| formula | space group | functional | volume [Å³/atom] | experiment |
|---|---|---|---|---|
| orthorhombic Zn$_{2}$PCl | Pmc2$_{1}$, No. 26 | r2SCAN+rVV10 | 21.4 | - |
| monoclinic IrLa$_{2}$Ge$_{2}$ | C2/m, No. 12 | DFT (r2SCAN) | 23.9 | - |
| orthorhombic Cd$_{2}$Ba$_{2}$OS$_{3}$ | Pmc2$_{1}$, No. 26 | DFT (r2SCAN) | 24.8 | - |
| rhombohedral InCdNi$_{3}$S$_{2}$ | R-3m, No. 166 | DFT-PBEsol | 15.6 | - |
| trigonal HgK$_{3}$CsS$_{2}$ | P3m1, No. 156 | DFT (r2SCAN) | 40.4 | - |
| monoclinic RuPdAs$_{2}$S$_{2}$ | P2$_{1}$, No. 4 | r2SCAN+rVV10 | 16.6 | - |
| B2O3 | C2 | r2SCAN+rVV10 | 11.9 | B2O3 (P3121): volume 9.05 Å³/atom (diffraction) |
| orthorhombic Ti$_{2}$N$_{2}$IBr | Pmmn, No. 59 | r2SCAN+D4 | 19.7 | - |
| trigonal AuHg$_{2}$SbF$_{6}$ | P-31m, No. 162 | r2SCAN+rVV10 | 15.3 | - |
| Li2SnI6 | P-31m | r2SCAN+rVV10 | 34.6 | - |
| monoclinic SnLaNaSe$_{4}$ | P2$_{1}$, No. 4 | r2SCAN+rVV10 | 28.6 | - |
| hexagonal GaMgTh | P-62m, No. 189 | DFT (r2SCAN) | 24.1 | - |
| HgCl2 | Pnma | DFT (r2SCAN) | 28.2 | volume 27.37 Å³/atom (diffraction) |
| hexagonal Sn$_{4}$Zr$_{5}$ | P6$_{3}$/mcm, No. 193 | DFT (r2SCAN) | 22.3 | - |
| tetragonal Li$_{3}$H$_{3}$O$_{2}$ | I4/mmm, No. 139 | rev-vdW-DF2 | 8.0 | - |
| tetragonal GaTaIr$_{2}$ | I4/mmm, No. 139 | DFT-PBEsol | 14.8 | - |
| RhSCl | Pmmn | r2SCAN+rVV10 | 19.7 | - |
| hexagonal BiRh$_{6}$SbAs$_{3}$ | P-6m2, No. 187 | DFT (r2SCAN) | 16.4 | - |
| hexagonal Be$_{2}$SrNaGe$_{2}$ | P6$_{3}$/mmc, No. 194 | DFT (r2SCAN) | 20.8 | - |
| orthorhombic TiGeO$_{4}$ | P2$_{1}$2$_{1}$2, No. 18 | DFT (r2SCAN) | 9.7 | - |
| Nb2O3Br3 | C2 | r2SCAN+rVV10 | 21.2 | - |
| orthorhombic CuPd$_{2}$H$_{3}$ | Immm, No. 71 | DFT (r2SCAN) | 8.4 | - |
| BiPa2O2 | I4/mmm | DFT (r2SCAN) | 20.0 | - |
| hexagonal ZnLi$_{2}$Ge | P6$_{3}$/mmc, No. 194 | DFT (r2SCAN) | 16.2 | ZnLi2Ge (F-43m): volume 14.28 Å³/atom (diffraction) |